Task: estimate the SCAN+rVV10 result for a neutral vacancy on the Pd sublattice (V_{Pd}) (11-fold site) in PtPd₅As [P4/mmm] (relative to the pure elements, supercell of 28 atoms) (remark: doubtful: it includes the strain energy of another functional's geometry).
Answer: formation enthalpy 1.35 eV

Task: estimate the PET-OMAD-S+D3(BJ) (machine-learned potential) result for BiSbSe₂Te [R3m].
Answer: heat of formation -0.24 eV atom⁻¹

Q: What does r2SCAN+rVV10 give for Sc2Fe2CSn2 [C2/m]?
A: The net spin moment is 0.76 μ_B/atom.

Task: estimate the PBEsol result for a Ba-for-Gd substitution (Ba_{Gd}) (18-fold site) in Gd₂Ni₁₂As₇ [P-6] (on 1 of 4 sublattice sites).
Answer: substitution energy 2.13 eV

Q: What does r2SCAN+SOC give for the (101) surface of MgTaN2 [I41/amd] (3.8 Å film)?
A: The IP is 3.17 eV.

Task: estimate the PET-OMat-S (machine-learned potential) result for Zr₂CoGa (100) [P2₁/m] (d_slab = 10.2 Å).
Answer: surface formation energy 1.18 J/m²

Q: What does TASK give for a sheet of AcSbOSe₂ [P4/nmm] (number of layers: 1)?
A: The IP is 4.98 eV.

Q: What does r²SCAN give for V10Co [C2/m]?
A: The density of states within about 0.4 eV of the Fermi energy is 1.209 states/eV per atom.

Q: What does r2SCAN+rVV10 give for a sheet of Ta₂NiS₄ [P-3m1] (2-layer stack)?
A: The calculated band gap E_g is 0.00 eV.

Q: What does HSE06 give for Ag₂Cr₂SnS₆ [C2/m] (remark: doubtful: it includes the strain energy of another functional's geometry)?
A: The heat of formation is -0.65 eV atom⁻¹.

Q: What does r²SCAN give for an As-for-P substitution (As_{P}) in a sheet of AgP₂F₁₂ (on 1 of 6 sublattice sites)?
A: The cell length a is 5.099 angstrom, the cell length b is 5.136 angstrom, the height difference Δz between the highest and lowest atoms is 6.881 angstrom, the ⟨d_NN⟩ (dopant site, 6-fold coordination) is 1.751 angstrom and the relative change in area per atom is 0.772 %.

Task: estimate the TM result for Sn substituting for Al (site 5 of 8) in Al2PAs [P3m1] (1 in 32) (remark: doubtful: the moment doesn't fit the electron count, so bands are partly filled on this k-mesh).
Answer: total magnetic moment per cell 0.556 Bohr magnetons and largest local spin magnetic moment μ_spin 0.087 Bohr magnetons

Task: estimate the r²SCAN result for Fe substituting for Mo (site 2 of 3) in Hf3Nb2Mo3C4 [P3m1] (1 in 12).
Answer: density of states within about 0.4 eV of the Fermi energy 0.631 states/eV per atom, spin polarization around the Fermi energy 0.91 %, total magnetic moment per cell 4.169 Bohr magnetons and largest local spin magnetic moment μ_spin 3.226 Bohr magnetons

Q: What does PBEsol give for an As-for-Sb substitution (As_{Sb}) in Ni₉Zn₂Sb [P4/mmm] (on 1 of 4 sublattice sites)?
A: The density of states within about 0.4 eV of the Fermi energy is 1.062 states/eV per atom, the spin polarization around the Fermi energy is -29.07 %, the total magnetic moment per cell is 9.719 Bohr magnetons and the largest local spin magnetic moment μ_spin is 0.431 Bohr magnetons.

Task: estimate the BEEF-vdW result for an As-for-S substitution (As_{S}) (next to 3 Ba, 1 Ca and 2 Sr) in ordered Ba₀.₅Sr₀.₂₅Ca₀.₂₅S [P2/m] (on 1 of 16 sublattice sites).
Answer: calculated largest energy gap near the Fermi level 1.370 eV and calculated gap between the highest occupied and lowest unoccupied levels 0.191 eV

Task: estimate the r²SCAN result for Nb₂TaMo₅W [Cm] (remark: doubtful: the k-mesh, or the interpolation on it, may be too coarse).
Answer: cell length a 13.17 angstrom

Task: estimate the vdW-DF3-opt1 result for VPt3Zn2 [P4/mmm] (remark: doubtful: it includes the strain energy of another functional's geometry).
Answer: heat of formation -0.57 eV atom⁻¹

Q: What does LDA give for Ti2CrIr [Fm-3m]?
A: The density of states within about 0.2 eV of the Fermi energy is 0.873 states/eV per atom, the Fermi velocity averaged over the Fermi surface is 3.226 10⁵ m/s, the spin polarization around the Fermi energy is -41.91 % and the largest local spin magnetic moment μ_spin is 0.821 Bohr magnetons.

Q: What does LAK give for a Ti-for-In substitution (Ti_{In}) (site 2 of 3) in ordered In₀.₃₇₅Ga₀.₆₂₅P₀.₈₇₅Sb₀.₁₂₅ [Pm] (on 1 of 6 sublattice sites)?
A: The calculated largest energy gap near the Fermi level is 0.686 eV and the calculated gap between the highest occupied and lowest unoccupied levels is 0.686 eV.

Task: estimate the HSE03 result for Zr₂WSi₂ [P4/mbm].
Answer: mean atomic volume 16.9 Å³/atom

Q: What does PBEsol give for Mn₈GaGe₃ [Amm2]?
A: The net spin moment is 1.21 μ_B/atom.

Task: estimate the rVV10 result for B3 MgS.
Answer: mean atomic volume 23.0 Å³/atom
Experimentally, MgS (Fm-3m) has a volume of 17.61 Å³/atom (diffraction).

Q: What does MS-B86bl give for a Cl-for-I substitution (Cl_{I}) in SrAcO₂I [I4mm] (11.1% Cl-doped)?
A: The calculated largest energy gap near the Fermi level is 3.684 eV and the calculated gap between the highest occupied and lowest unoccupied levels is 3.684 eV.

Task: estimate the PBEsol result for Y2Ni4GeAs3 [P-4m2].
Answer: heat of formation -0.85 eV atom⁻¹